Simulation summary

At the SevenNet-l3i5 (machine-learned potential) level, Zn6GaAl3O12 (space group Cm, monoclinic) shows a min. optical phonon freq. at Γ (imag. as negative) of 60.82 cm^-1.
According to DFT-PBEsol, ReRu3 (space group P6_3/mmc, hexagonal) has a cell volume per atom of 13.6 Å³ per atom.
At the DFT-r2SCAN level, In5AlP6 (space group Cm) (-1.5% uniaxial strain along [001]) shows a computed Eg^dir of 1.426 eV.
According to PET-OMat-S (machine-learned potential), AgCuSn (space group I4/mmm, tetragonal) has a c44 of 21.44 GPa, a polycrystalline Poisson's ratio ν (Hill average) of 0.372, a speed of sound (longitudinal, polycrystalline) of 3.607 km/s, a polycrystalline transverse sound velocity of 1.631 km/s and an elastic Debye temperature θD of 207.0 K.
According to DFT-PBE, CaCu3Zn2 (space group Cmmm, orthorhombic) (-3% biaxial strain in the (010) plane) (remark: doubtful) has an out-of-plane strain ε⊥ for the (010) orientation of 3.210 %.
According to DFT-PBE, TiMoN2 (space group P-6, hexagonal) (+1% uniaxial strain along [11-20]) (remark: doubtful) has a density of states N(E) averaged over approximately EF ± 0.4 eV of 0.241 states/eV per atom.
According to DFT-PBE, Ga7P4Sb3 (space group Cm, monoclinic) (Cm order with 48% unlike pairs) has a ΔHf of -0.26 eV per atom.
According to DFT-PBEsol, double perovskite Cs2CuBiCl6 (space group Fm-3m) has a cell volume per atom of 27.8 Å³ per atom.
At the DFT-PBE level, CuPt-ordered In0.5Ga0.5Sb shows a cell volume per atom of 33.1 Å³ per atom.
At the DFT-r2SCAN level, CrMoO6 (space group Pm, monoclinic) shows a computed band gap of 1.36 eV.
According to GFN1-xTB (tight binding), Al3PAs2 (space group Cc, monoclinic) has a G_VRH of 31.84 GPa, a Hill Young's modulus EH of 82.69 GPa, an ω_max(Γ) of the simulation cell of 406.6 cm^-1, a total-energy difference E − E(ordered Imm2) of -0.322 meV atom⁻¹, a polycrystalline Poisson's ratio ν (Hill average) of 0.298 and an empirical Vickers hardness estimate of 4.808 GPa.
At the RPBE level, ordered Cd0.5Zn0.5O (space group Pmc2_1, orthorhombic) (+3% uniaxial strain along [001]) (remark: doubtful: the gap is so narrow that the bands may be crossed or inverted) shows a computed Eg^dir of 0.128 eV.
At the MACE-MPA-0 (machine-learned potential) level, titanium orthosilicate (space group P2, monoclinic) (+1.5% biaxial strain in the (100) plane) shows a cell volume per atom of 16.5 Å³ per atom.
According to DFT-PBE, Pt3In3BC (space group Amm2, orthorhombic) has a density of states N(E) averaged over approximately EF ± 0.2 eV of 0.429 states/eV per atom.
According to r²SCAN+rVV10, Li4CuMnO4 (space group P2/m, monoclinic) has a computed band gap of 0.00 eV.
Experiment gives SiO2 (P41212) a volume of 14.11 Å³/atom (10 K, diffraction). At the Tersoff (force field) level, α-cristobalite silicon(IV) oxide (space group P4_12_12, tetragonal) shows a cell volume per atom of 15.3 Å³ per atom.
According to DFT-PBEsol, Na2La2Si3O10 (space group I4/mmm, tetragonal) (-0.8% biaxial strain in the (001) plane) has a cell volume per atom of 10.6 Å³ per atom.
According to DFT (LDA), B4As3Sb (space group Cm, monoclinic) (-3% biaxial strain in the (001) plane) has an E_strain of 27.24 meV atom⁻¹ and an average in-plane stress (σxx + σyy)/2 (tensile > 0) of -10.51 GPa.
According to DFT (LDA), Ta2O5 (space group Pbam) (remark: doubtful: it includes the strain energy of another functional's geometry) has a relative energy E_rel (reference: Pmmn structure) of 123.8 meV atom⁻¹.
At the DFT-HSE06 level, Zr3TiS8 (space group Amm2) shows a computed band gap of 1.29 eV.
Experiment gives ZrO2 (tetragonal, P42/nmc) a smallest direct gap of 5.87 eV (film, nanostructure, 5 nm layers in Al2O3 nanolaminate, Al2O3 absorption subtracted, optical transmission and reflection). According to GW (G₀W₀@PBE), t-zirconium(IV) oxide (+1% uniaxial strain along [110]) has a computed Eg^dir of 5.549 eV.
According to DFT-r2SCAN, ordered Si0.5Ge0.5 (space group Pmma, orthorhombic) has a ΔHf of 0.01 eV per atom.
In the lab, unstrained KNbO3 (P4mm) shows a volume of 12.98 Å³/atom (diffraction). According to MACE-MPA-0 (machine-learned potential), KNbO3 (space group Pm-3m) (-2.4% uniaxial strain along [111]) has a cell volume per atom of 13.2 Å³ per atom.
According to DFT-r2SCAN, WMoN2 (space group Cc) (-2% biaxial strain in the (001) plane) has a cell volume per atom of 9.9 Å³ per atom.